Calculated properties

Task: estimate the DFT-PBEsol result for RuIr<sub>2</sub>NbO<sub>8</sub> (Cmm2, no. 35) ((001) biaxial strain, ε = +0.5%).
Answer: volume per atom 10.9 Å³ per atom

Task: estimate the PET-OMat-S+D3(BJ) (machine-learned potential) result for Sc<sub>3</sub>InAl<sub>3</sub>N<sub>7</sub> (I4mm, no. 107).
Answer: volume per atom 10.3 Å³ per atom

Q: What does MACE-MPA-0 (machine-learned potential) give for VNbO4 (Pmma) (+3% uniaxial strain along [010])?
A: The volume per atom is 18.9 Å³ per atom.

As measured, Si3N4 (Fd-3m) has a band gap of 4.85 eV (powder, soft X-ray emission and absorption).
Q: What does HSEsol give for β-Si<sub>3</sub>N<sub>4</sub>?
A: The theoretical lowest direct bandgap is 5.836 eV.

Q: What does WC give for rhombohedral Sb (R-3m) (+4.5% shear strain between [0001] and [1-100]) (remark: doubtful: the k-mesh, or the interpolation on it, may be too coarse)?
A: The density of electronic states g(E) within roughly 0.2 eV on either side of the Fermi level is 0.109 states/eV per atom.

Q: What does SevenNet-l3i5 (machine-learned potential) give for TiVC<sub>2</sub> (Fd-3m, no. 227)?
A: The compression modulus is 263 GPa.

Q: What does DFT-PBE give for ErMnGe (Pnma)?
A: The E<sub>f</sub> is -0.53 eV atom⁻¹.

Task: estimate the DFT-r2SCAN result for ordered NiSi<sub>0.25</sub>Ge<sub>0.75</sub> (Pm, no. 6) ((100) in-plane biaxial strain of -2.4%, no out-of-plane cell relaxation).
Answer: density of electronic states g(E) within roughly 0.2 eV on either side of the Fermi level 0.241 states/eV per atom, strain-induced change in total energy 17.24 meV per atom and average of the two in-plane principal stresses (tension taken as positive) -9.305 GPa

Task: estimate the DFT-PBEsol result for Mg<sub>2</sub>SnGeO<sub>6</sub> (R3, no. 146) (under uniaxial strain of -0.8% in the [1-100] direction) (remark: doubtful).
Answer: directional harmonic mean hole mass ⟨1/m<sub>h</sub>*⟩⁻¹ 1.838 m_0

Q: What does DFT (LDA) give for AlB<sub>2</sub>As<sub>3</sub> (P-3m1, no. 164) (under an applied pressure of 4.5 GPa)?
A: The density of electronic states g(E) within roughly 0.4 eV on either side of the Fermi level is 0.338 states/eV per atom.

Q: What does PET-OMat-S (machine-learned potential) give for rocksalt ZrN (Fm-3m, no. 225) (remark: without LO-TO splitting)?
A: The maximum zone-center phonon frequency (no LO-TO splitting) is 462 1/cm.

Task: estimate the PBE+D3(BJ) result for FeTaS<sub>4</sub> (P-6m2, no. 187) ((0001) biaxial strain, ε = -1.5%).
Answer: volume per atom 16.9 Å³ per atom

Measurements on unstrained LaAlO3 (rhombohedral perovskite, R-3c) find a density of 6.51 g/cm³.
Q: What does DFT-PBE give for LaAlO<sub>3</sub> (I4/mcm, no. 140) ((001) biaxial strain, ε = +3%)?
A: The unit-cell parameter a is 5.549 Å, the length of lattice vector c is 7.510 Å, the ρ<sub>calc</sub> is 6.144 g/cm³, the mean nearest-neighbour distance is 2.049 Å, the smallest first-neighbour distance of aluminum is 1.877 Å and the longest Al–X distance (X = first-shell neighbor) is 1.980 Å.

Q: What does DFT-PBEsol give for Fe<sub>2</sub>Co<sub>3</sub>Ni<sub>3</sub> (P4mm, no. 99) ((110) biaxial strain, ε = +1.5%)?
A: The volume per atom is 10.8 Å³ per atom.

Q: What does DFT-r2SCAN give for Ta<sub>2</sub>NbN<sub>3</sub> (P-62m, no. 189)?
A: The density of electronic states g(E) within roughly 0.2 eV on either side of the Fermi level is 0.106 states/eV per atom.

Task: estimate the PBE+D3(BJ) result for Mo4SeTe7 (Pm) (+0.5% uniaxial strain along [100]).
Answer: volume per atom 23.6 Å³ per atom